First-principles data

* orthorhombic BaBr$_{2}$ [Pnma, #62]: r²SCAN (remark: without LO-TO splitting) highest zone-center phonon 132 cm-1
* ferroelectric LiNbO$_{3}$: WC calculated band gap 3.5 eV [measured: optical gap 3.91 eV (UV absorption edge at an absorption coefficient of 20 cm-1)]
* CSi2 [C2/m], -2.4% biaxial strain in the (100) plane: r²SCAN density of states at the Fermi level 0.194 states/eV per atom
* Cs4CrPtF12 [R-3m]: PET-OMat-S (machine-learned potential) elastic constant C44 5.40 GPa
* monoclinic AlGaO3 [C2/m]: GGA-PBEsol volume 10 Å³/atom
* tetragonal ordered InP$_{0.25}$Sb$_{0.75}$ [P-4m2, #115]: PET-MAD-S 1.6 (machine-learned potential) elastic constant C44 30.45 GPa, Poisson's ratio (Hill average) 0.294, Vickers hardness (empirical estimate) 3.436 GPa, longitudinal speed of sound in a polycrystal 3.772 km/s, transverse speed of sound in a polycrystal 2.038 km/s, elastic Debye temperature 212.4 K
* hexagonal Mg$_{6}$AlSn [P-6m2, #187], +2.25% biaxial strain in the (11-20) plane: r²SCAN volume 22 Å³/atom
* W2S3Se, sheet: HSE06@PBE calculated band gap 2.4 eV
* 2H-WSe$_{2}$ [P6$_{3}$/mmc, #194]: GW (G0W0 from PBE) calculated band gap 1.4 eV [measured: band gap 1.2 eV (layer-type)]
* monoclinic HfZrPdP [P2$_{1}$/m, #11]: MACE-MPA-0 (machine-learned potential) volume 18 Å³/atom
* tetragonal CuAl$_{2}$ [I4/mmm, #139], on the lattice of RuAl2: GGA-PBE density of states within about 0.2 eV of the Fermi level 0.394 states/eV per atom, mean Fermi velocity 10.39 10⁵ m/s
* Al4TiC4 [P-3m1]: GGA-PBEsol density of states within about 0.4 eV of the Fermi level 0.141 states/eV per atom
* MoCo2 [Fd-3m]: EAM (force field) shear modulus (Hill average) 70.10 GPa, Young's modulus (Hill average) 185.7 GPa, elastic constant C11 247.9 GPa, elastic constant C12 140.2 GPa, elastic constant C44 83.63 GPa, Poisson's ratio (Hill average) 0.324
* natisite-type Li$_{2}$TiSiO$_{5}$: rigid-ion Morse (force field) (remark: doubtful: it relaxed to a cell whose proportions differ from the given one's by over 8%) volume 10 Å³/atom
* MgGeC2N4 [C2/m]: GGA-PBE hole mass (harmonic mean over directions) 0.388 m_e
* cubic Mg$_{3}$SnO [Pm-3m, #221]: GGA-PBE density 4.075 g/cm³, mean distance to the nearest neighbour 2.377 Å, lattice constant a 4.390 Å, mean distance from the Mg site to its 2 nearest neighbours 2.195 Å
* tetragonal ZrTaCN [P4/mmm, #123]: TPSS density of states within about 0.2 eV of the Fermi level 0.328 states/eV per atom, mean Fermi velocity 8.749 10⁵ m/s
* trigonal Hg$_{3}$S$_{2}$Te [P3m1, #156]: PET-OMat-S (machine-learned potential) formation energy -0.1 eV/atom
* trigonal B$_{2}$NP [P-3m1, #164]: rVV10 calculated band gap 0.0 eV
* monoclinic PtCo$_{3}$GeSi$_{3}$ [Pm, #6], -1.2% biaxial strain in the (001) plane: GGA-PBEsol (remark: doubtful: it includes the strain energy of another functional's geometry) energy relative to the unstrained cell -1.513 meV/atom
* Ag: r²SCAN bulk modulus 105 GPa [measured: bulk modulus 104 GPa (single crystal, 300 K, ultrasonic pulse-echo)]
* trigonal ZrWC [P3m1, #156]: PET-OMat-S (machine-learned potential) volume 14 Å³/atom
* Mn2RuCoGe2 [P-6m2]: AM05 formation energy -0.2 eV/atom
* orthorhombic Sr$_{2}$SnS$_{4}$ [Ama2, #40], +2.4% biaxial strain in the (010) plane: GGA-PBEsol volume 27 Å³/atom [measured: unstrained Sr2SnS4 (Ama2): volume 26.61 Å³/atom (diffraction)]
* rhombohedral Na$_{3}$CuI$_{4}$ [R-3m, #166], at 1 GPa: HSEsol calculated smallest direct gap 3.353 eV
* monoclinic IrCS$_{4}$ [P2$_{1}$/c, #14], -1.5% uniaxial strain along [100]: PET-MAD-S 1.6 (machine-learned potential) volume 18 Å³/atom
* wurtzite MgTe [P6$_{3}$mc, #186], +1% uniaxial strain along [1-100]: GGA-PBEsol calculated band gap 2.4 eV [measured: unstrained MgTe (β, wurtzite, P63mc): band gap 3.49 eV (direct)]
* beta-Si3N4 [P63/m], at 5 GPa: HSE06@PBE calculated band gap 5.9 eV [measured: Si3N4 (amorphous) at ambient pressure: band gap 5.0 eV (approximate value)]
* trigonal ordered Ga$_{0.5}$Al$_{0.5}$N [P3m1, #156]: HSE06@PBE calculated smallest direct gap 3.875 eV
* trigonal Cd$_{2}$HgTe$_{3}$ [P3m1, #156]: r²SCAN volume 35 Å³/atom
* MoTeO6 [Pmn21], -0.5% biaxial strain in the (010) plane: rev-vdW-DF2 (remark: doubtful) density of states within about 0.4 eV of the Fermi level 0.168 states/eV per atom
* layered rock-salt NaInO$_{2}$: PBE+D3 (remark: doubtful: it includes the strain energy of another functional's geometry) formation energy -1.7 eV/atom